{"compound": "PaRu2In", "space_group": "Fm-3m", "method": "DFT (PBEsol)", "remark": "without LO-TO splitting", "highest zone-center phonon frequency [cm-1]": 163}
{"compound": "Cs2AgGeBr5Cl", "space_group": "I4mm", "method": "hybrid DFT (HSE06)", "remark": "without LO-TO splitting", "highest zone-center phonon frequency [cm-1]": 180}
{"compound": "CoIr4Zn", "space_group": "P4/mmm", "method": "PET-OMat-S (machine-learned potential)", "remark": "without LO-TO splitting", "highest zone-center phonon frequency [cm-1]": 231}
{"compound": "Ca6Al2O", "space_group": "Fm-3m", "method": "HISS", "remark": "without LO-TO splitting", "highest zone-center phonon frequency [cm-1]": 311}
{"compound": "VCr5Sn2", "space_group": "P-4m2", "method": "MACE-MPA-0 (machine-learned potential)", "remark": "without LO-TO splitting", "highest zone-center phonon frequency [cm-1]": 220}
{"compound": "KPuCO5", "space_group": "P63/mmc", "method": "MACE-MPA-0 (machine-learned potential)", "remark": "without LO-TO splitting", "highest zone-center phonon frequency [cm-1]": 1448}
{"compound": "LaPd6As", "space_group": "P4/mmm", "method": "MACE-MPA-0 (machine-learned potential)", "remark": "without LO-TO splitting", "highest zone-center phonon frequency [cm-1]": 164}
{"compound": "Ni7PdIn4", "space_group": "P-6m2", "method": "MACE-MPA-0 (machine-learned potential)", "remark": "without LO-TO splitting", "highest zone-center phonon frequency [cm-1]": 234}
{"compound": "Y2Ir6Al", "space_group": "C2/m", "method": "MACE-MPA-0 (machine-learned potential)", "remark": "without LO-TO splitting", "highest zone-center phonon frequency [cm-1]": 338}
{"compound": "NiAu2", "space_group": "C2/m", "method": "EAM (force field)", "remark": "without LO-TO splitting", "highest zone-center phonon frequency [cm-1]": 213}
{"compound": "BaPd3O4", "space_group": "Cmmm", "method": "PET-OMat-S (machine-learned potential)", "remark": "without LO-TO splitting", "highest zone-center phonon frequency [cm-1]": 535}
{"compound": "C2As2F12N2Te4", "space_group": "P21/c", "system": "at 4 GPa", "method": "HSE06+D3(BJ)", "remark": "without LO-TO splitting", "highest zone-center phonon frequency [cm-1]": 2463}
{"compound": "Mg2Si", "space_group": "Fm-3m", "system": "+2.4% uniaxial strain along [111]", "method": "optB88-vdW", "remark": "without LO-TO splitting", "highest zone-center phonon frequency [cm-1]": 276, "experimental value": "unstrained Mg2Si (Fm-3m): highest zone-centre phonon = 267 cm⁻¹ (at 300 K)"}
{"compound": "CaLaRh4Ge4", "space_group": "P4/mmm", "method": "DFT (PBEsol)", "remark": "without LO-TO splitting", "highest zone-center phonon frequency [cm-1]": 264}
{"compound": "Pr2CoCrO6", "space_group": "R-3", "method": "SevenNet-l3i5 (machine-learned potential)", "remark": "without LO-TO splitting", "highest zone-center phonon frequency [cm-1]": 602}
{"compound": "Mn2NiAl3", "space_group": "P4/mmm", "method": "MACE-MPA-0 (machine-learned potential)", "remark": "without LO-TO splitting", "highest zone-center phonon frequency [cm-1]": 298}
{"compound": "Sr2GeO2S2", "space_group": "C2/m", "method": "MACE-MPA-0 (machine-learned potential)", "remark": "without LO-TO splitting", "highest zone-center phonon frequency [cm-1]": 638}
{"compound": "La3O", "space_group": "P6322", "method": "DFT (PBEsol)", "remark": "without LO-TO splitting", "highest zone-center phonon frequency [cm-1]": 279}
{"compound": "BAl6P6Sb", "space_group": "R3m", "method": "PET-OMAD-S (machine-learned potential)", "remark": "without LO-TO splitting", "highest zone-center phonon frequency [cm-1]": 700}
{"compound": "Ag8Sn", "space_group": "I4/mmm", "method": "GFN1-xTB (tight binding)", "remark": "without LO-TO splitting", "highest zone-center phonon frequency [cm-1]": 164}
{"compound": "Co4PtNi5", "space_group": "C2/m", "method": "SevenNet-0 (machine-learned potential)", "remark": "without LO-TO splitting", "highest zone-center phonon frequency [cm-1]": 266}
{"compound": "Al3PAsSb", "space_group": "P3m1", "method": "DFT (PBEsol)", "remark": "without LO-TO splitting", "highest zone-center phonon frequency [cm-1]": 425}
{"compound": "Lu2ScAgO6", "space_group": "P-1", "method": "SevenNet-0 (machine-learned potential)", "remark": "without LO-TO splitting", "highest zone-center phonon frequency [cm-1]": 585}
{"compound": "Cs2LiCoF6", "space_group": "P-3m1", "method": "SevenNet-l3i5 (machine-learned potential)", "remark": "without LO-TO splitting", "highest zone-center phonon frequency [cm-1]": 574}